formula; symmetry; system; method; remark; result; expt.
cubic SnSi7; P-43m, No. 215; +0.5% biaxial strain parallel to (001); LDA; without LO-TO splitting; ω_max(Γ) 483 cm-1; -
trigonal Fe2Ni3; P-3m1, No. 164; -3% biaxial strain parallel to (0001); PBE; doubtful: the run may have ended in a false, metastable or unconverged electronic or spin state; "electronic DOS in a window of about ±0.2 eV centered on the Fermi energy 1.228 states/eV per atom; spin polarization P close to the Fermi level -32.46 %; largest atomic spin magnetic moment 2.402 Bohr magnetons; total energy per atom referenced to zero strain 34.09 meV/atom; average in-plane stress (tensile positive) -11.38 GPa"; -
triclinic Sr5Sb3O12; P-1, No. 2; uniaxial strain ∥ [010]: +0.8%; PBE; -; "length of lattice vector a 5.877 Å; b 6.035 Å; c 8.379 Å; crystal density 5.562 g/cm³; nearest-neighbor distance averaged over all atoms 2.150 Å; shortest bond length from Sr to its first coordination sphere 2.385 Å"; -
orthorhombic Mg3Hg3Zn2Se8; Cmm2, No. 35; -; PBEsol; -; E_form -0.7 eV/atom; -
beta-Sn; -; +3% biaxial strain parallel to (001); CHGNet 0.3.0 (machine-learned potential); -; "total energy per atom referenced to zero strain 4.601 meV/atom; average in-plane stress (tensile positive) 0.729 GPa"; -
tetragonal BiScO3; P4mm, No. 99; pressurized to 4 GPa; MACE-MPA-0 (machine-learned potential); -; cell volume per atom 14 Å³ per atom; BiScO3 (C2) at ambient pressure: volume 13.73 Å³/atom (diffraction)
trigonal PbTa4C4Sn; P3m1, No. 156; at the lattice parameters of GeTa4C4Sn; r2SCAN; -; "nearest-neighbor distance averaged over all atoms 2.143 Å; ⟨d⟩ from the Pb site to its 4 NNs 2.929 Å"; -
TaW2SnSe3S5; P3m1; -; r2SCAN; -; electronic DOS in a window of about ±0.4 eV centered on the Fermi energy 0.305 states/eV per atom; -
rhombohedral NiRu; R-3m, No. 166; +2.4% biaxial strain parallel to (0001); PBE; -; "electronic DOS in a window of about ±0.2 eV centered on the Fermi energy 1.569 states/eV per atom; average band velocity magnitude at EF 2.944 10⁵ m/s; total energy per atom referenced to zero strain 23.46 meV/atom; average in-plane stress (tensile positive) 11.76 GPa"; -
rhombohedral Ti5AlSiC3; R3m, No. 160; -; SevenNet-l3i5 (machine-learned potential); -; bulk modulus 160 GPa; -
alpha-WSi2; -; -3% [100] uniaxial strain, lateral dimensions fixed; PBEsol; -; "electronic DOS in a window of about ±0.2 eV centered on the Fermi energy 0.100 states/eV per atom; total energy per atom referenced to zero strain 17.80 meV/atom; axial stress under uniaxial loading (tensile positive) -14.50 GPa"; -
Li2NiCuO4; P2/m; -; PBEsol; -; "electronic DOS in a window of about ±0.2 eV centered on the Fermi energy 0.150 states/eV per atom; total energy with respect to the I-4m2 structure -17.85 meV/atom"; -